Computed values

Fe3In5O12 (P-6m2) | HSE06 | computed smallest direct band-gap energy Eg,dir: 3.09 eV
MgSnO3 (#12), spin-paired calculation | r2SCAN | computed energy gap: 2.40 eV; vs measured: MgSnO3 (phase not stated): optical gap = 3.38 eV (film, direct allowed, spray-deposited from 1:1 Mg:Sn solution, annealed at 500 C, Tauc plot)
Zr11VO24 (#1) | r2SCAN+U | ρ: 5.67 g/cm³ | formation energy with respect to competing phases: 21 meV atom⁻¹
Rh2Pt3Zn3 (#47) | r2SCAN (remark: the crystal is unstable) | ΔE for loss of Zn as a solid: 0.63 eV per Zn atom
CaBi2 (Cmcm) | r2SCAN+rVV10 | computed energy gap: 0.00 eV; vs measured: band gap = 0 eV (a metal, no gap)
VGaSi2 (P4/nmm) | r2SCAN | cell volume per atom: 13.9 Å^3/atom
InTi4N5 (C2) | r2SCAN | cell volume per atom: 11.3 Å^3/atom
V3O4F2 (Pmn21) | r2SCAN+U | compression modulus: 191 GPa
BaCuFeF6 (#14) | r2SCAN+U (remark: the magnetic order is undecided) | magnetization M: 0.56 μB/atom
RbCuMnSe2 (#119) | r2SCAN | ρ: 5.00 g/cm³ | formation energy with respect to competing phases: -17 meV atom⁻¹ | cohesive energy per atom: 3.55 eV/atom
Pt4Ge (#125) | r2SCAN | cell volume per atom: 16.0 Å^3/atom
Mn2Co4SbAs (#123), (100)-oriented surface | r2SCAN | surface formation energy: 1.57 J/m^2
TiNbSn2 (#194) | r2SCAN (remark: the magnetic order is undecided) | magnetization M: 0.00 μB/atom
Sc3O4 (#15) | r2SCAN | cell volume per atom: 12.7 Å^3/atom
Ge6As2Te9 (R3m) | HSE06 | computed energy gap: 0.00 eV
calcite-type AlBO3, compare: mixture | PBEsol | volume calculated with the PBEsol functional: 7.94 Å^3/atom | E_form at the PBEsol level: -2.785 eV/atom; vs measured: volume = 7.91 Å³/atom (diffraction)
BaFe2GeSe6 (#1) | r2SCAN+rVV10 | magnetization M: 0.00 μB/atom
AgInS2 (#156) | r2SCAN | compression modulus: 71 GPa; vs measured: AgInS2 (chalcopyrite, I-42d): bulk modulus = 54.1 GPa
Pd3AgGe (P4/nmm) | r2SCAN | cell volume per atom: 16.2 Å^3/atom
MgBe4Se5 (#4) | r2SCAN+rVV10 | computed smallest direct band-gap energy Eg,dir: 3.97 eV
Be2TiO4 (#15) | r2SCAN | magnetization M: 0.00 μB/atom
V2Rh5Ga2Al (#166) | r2SCAN | ρ: 9.50 g/cm³ | formation energy with respect to competing phases: 60 meV atom⁻¹ | cohesive energy per atom: 5.25 eV/atom | density of states at the Fermi energy: 0.63 per eV per atom
WRe4OsC3 (#186) | a learned potential, Reuss's bound at 300 K, on a structure that the potential relaxed and DFT didn't | MLIP-predicted bulk modulus (Reuss average) at 300 K: 396.0 GPa
Ti4Cr2AlC5 (#194), double counting: fixed, bands: r2scan, kelvin: 600 | r2SCAN+DMFT at 600 K with a fixed double counting, paramagnetic | DMFT gap in the paramagnetic phase: 0.0 eV | m*/m_DFT from DMFT: 1.48 | Sommerfeld coefficient γ per formula unit from DMFT: 18.0 mJ/(mol K²) | largest PM-state long-lived site magnetic moment along one axis calculated with DMFT: 0.55 μB | largest single-axis instantaneous local moment from dynamical mean-field theory: 1.97 μB
Nb3V2Te4 (C2/m) | r2SCAN | ρ: 7.03 g/cm³ | formation energy with respect to competing phases: 52 meV atom⁻¹ | cohesive energy per atom: 4.66 eV/atom
SrLa4Ni2N5 (#139), double counting: fixed, bands: pbesol, kelvin: 600 | PBEsol+DMFT at 600 K with a fixed double counting | magnetic-ion contribution to the states at the poorer edge of the DMFT gap (0 if there is no gap or a wide band sets it): 0.00 %
BeGa2Te2 (#141) | r2SCAN | magnetization M: 0.00 μB/atom
SnMoO5 (#2) | r2SCAN+rVV10 | magnetization M: 0.00 μB/atom
Zr2Co2NiCuAl2 (#160) | PBEsol (remark: the magnetic order is undecided) | magnetization M: 0.08 μB/atom
ScMoN2 (#148) | r2SCAN | ρ: 6.36 g/cm³ | formation energy with respect to competing phases: 58 meV atom⁻¹ | cohesive energy per atom: 6.12 eV/atom | density of states at the Fermi energy: 0.49 per eV per atom
Pb2TiO3 (#123) | r2SCAN+U+rVV10 | ρ: 8.25 g/cm³ | formation energy with respect to competing phases: 215 meV atom⁻¹ | density of states at the Fermi energy: 0.10 per eV per atom
NaBC2O6 (I-42d) | HSE06 | magnetization M: 0.00 μB/atom